Computed values

At the DD-r2SCANH level, As substituting for N in CuPN2 (I-42d) (1 in 20) shows a calculated max. energy gap near EF of 2.786 eV and a calculated gap between the highest occupied and lowest unoccupied levels of 2.786 eV.

According to DD-PBE0, F substituting for N in zinc-blende GaN (F-43m) (1 in 16) has a calculated max. energy gap near EF of 2.180 eV and a calculated gap between the highest occupied and lowest unoccupied levels of 2.180 eV. In experiments on undoped GaN (zincblende, F-43m), the band gap is 3.3 eV (0 K, direct).

At the r2SCAN+D3(BJ)-ATM level, substitutional sulfur on the chlorine site (S(Cl)) (4-fold site) in potassium cadmium trichloride (#74) (site fraction 1/18) (remark: doubtful) shows a calculated max. energy gap near EF of 1.282 eV.

According to PBEsol, substitutional barium on the yttrium site (Ba(Y)) in KYSiS₄ (#4) (site fraction 1/4) has a calculated max. energy gap near EF of 2.423 eV and a calculated gap between the highest occupied and lowest unoccupied levels of 0.000 eV.

According to r2SCAN+D3(BJ)-ATM, HfSnO₄ (#113) has a calculated max. energy gap near EF of 3.397 eV and a calculated gap between the highest occupied and lowest unoccupied levels of 3.397 eV.

At the HSE06 level, substitutional tin on the indium site (Sn(In)) (site 1 of 5) in In₅Ga₂P₅As₂ (#8) (site fraction 1/15) shows a calculated max. energy gap near EF of 0.860 eV and a calculated gap between the highest occupied and lowest unoccupied levels of 0.000 eV.

According to HSE06+D3(BJ), neutral interstitial selenium (Seᵢ) in HfZr₄Se₁₀ (#12) (simulation box of 30 atoms) has a calculated max. energy gap near EF of 0.830 eV and a calculated gap between the highest occupied and lowest unoccupied levels of 0.830 eV.

At the HSE06 level, YScN2 (C2) shows a calculated max. energy gap near EF of 0.999 eV and a calculated gap between the highest occupied and lowest unoccupied levels of 0.999 eV.

At the HSE06+D3(BJ) level, substitutional hydrogen on the oxygen site (H(O)) in mercuric oxide (#154) (16.7% H doping) shows a calculated max. energy gap near EF of 0.258 eV and a calculated gap between the highest occupied and lowest unoccupied levels of 0.000 eV. Measurements on undoped HgO (Pnma) find a band gap of 2.2 eV.

According to optB88-vdW, Rb₂Mn₃Se₄ (#72) (remark: not the ground state) has a calculated max. energy gap near EF of 0.366 eV and a calculated gap between the highest occupied and lowest unoccupied levels of 0.366 eV.

According to PBEsol, pyrite-type GeN₂ has a calculated max. energy gap near EF of 2.390 eV and a calculated gap between the highest occupied and lowest unoccupied levels of 2.390 eV.

According to SCAN+rVV10, substitutional calcium on the zinc site (Ca(Zn)) in kesterite-type CZTS (site fraction 1/4) has a calculated max. energy gap near EF of 0.454 eV and a calculated gap between the highest occupied and lowest unoccupied levels of 0.454 eV.

According to HSE06+SOC, substitutional antimony on the sulfur site (Sb(S)) in Rb₂TaSCl₅ (#107) (site fraction 1/4) has a calculated max. energy gap near EF of 1.144 eV, a calculated gap between the highest occupied and lowest unoccupied levels of 1.060 eV, a cell spin magnetic moment of 1 Bohr magnetons, a largest local spin magnetic moment μ_spin of 0.523 Bohr magnetons and a magnitude of the largest atomic orbital magnetic moment of 0.285 Bohr magnetons.

At the HSE06 level, substitutional vanadium on the titanium site in BaTiN₂ (#129) (site fraction 1/8) (remark: doubtful) shows a calculated max. energy gap near EF of 1.286 eV.

According to DD-RSH-CAM, beta-CaB₂H₈ (#84) has a calculated max. energy gap near EF of 8.448 eV and a calculated gap between the highest occupied and lowest unoccupied levels of 8.448 eV.

At the HSE06 level, P substituting for S (site 1 of 2) in Sc2S3 (C2/c) (1 in 30) shows a calculated max. energy gap near EF of 1.546 eV, a calculated gap between the highest occupied and lowest unoccupied levels of 1.546 eV and a cell spin magnetic moment of 1 Bohr magnetons. Measurements on undoped Sc2S3 (Fddd) find a band gap of 2.8 eV.

At the mBJ level, substitutional selenium on the oxygen site (Se(O)) (site 2 of 2) in magnesium tantalate (#136) (site fraction 1/24) shows a calculated max. energy gap near EF of 3.409 eV and a calculated gap between the highest occupied and lowest unoccupied levels of 3.409 eV. Experimentally, undoped MgTa2O6 (P42/mnm) has a band gap of 4.28 eV (absorption edge in optical transmission).

At the OFR2 level, Li₁₀Ga₂SeS₇ (#8) (closely spaced dopants) shows a calculated max. energy gap near EF of 2.919 eV and a calculated gap between the highest occupied and lowest unoccupied levels of 2.919 eV.

At the HSE06 level, a neutral Li interstitial in Li2VF6 (P42/mnm) (36-atom cell) (remark: doubtful) shows a calculated max. energy gap near EF of 2.458 eV.

According to HSE06, substitutional chlorine on the selenium site (Cl(Se)) (site 1 of 4) in lanthanum diselenide (#28) (site fraction 1/16) has a calculated max. energy gap near EF of 0.469 eV and a calculated gap between the highest occupied and lowest unoccupied levels of 0.000 eV. When LaSe2 (P21/c) is measured, the band gap is 1.06 eV (film, optical transmission).

At the GW (G0W0 from r2SCAN) level, alpha-cristobalite beryllium fluoride shows a calculated max. energy gap near EF of 13.21 eV and a calculated gap between the highest occupied and lowest unoccupied levels of 13.21 eV.

According to r2SCAN, substitutional germanium on the manganese site (Ge(Mn)) in FrRbMnF₅ (#47) (site fraction 1/4) (remark: doubtful: the cell isn't fully relaxed) has a calculated max. energy gap near EF of 1.414 eV and a calculated gap between the highest occupied and lowest unoccupied levels of 0.199 eV.

At the PBEsol level, neutral titanium on the lanthanum site (Ti(La)) in sodium lanthanum titanate (#146) (simulation box of 40 atoms) shows a calculated max. energy gap near EF of 2.417 eV and a calculated gap between the highest occupied and lowest unoccupied levels of 0.000 eV.

At the HSE06 level, neutral iodine on the tellurium site (I(Te)) in Cs₂TeCl₄I₂ (#139) (simulation box of 36 atoms) shows a calculated max. energy gap near EF of 0.971 eV, a calculated gap between the highest occupied and lowest unoccupied levels of 0.971 eV, a cell spin magnetic moment of 1 Bohr magnetons and a largest local spin magnetic moment μ_spin of 0.318 Bohr magnetons.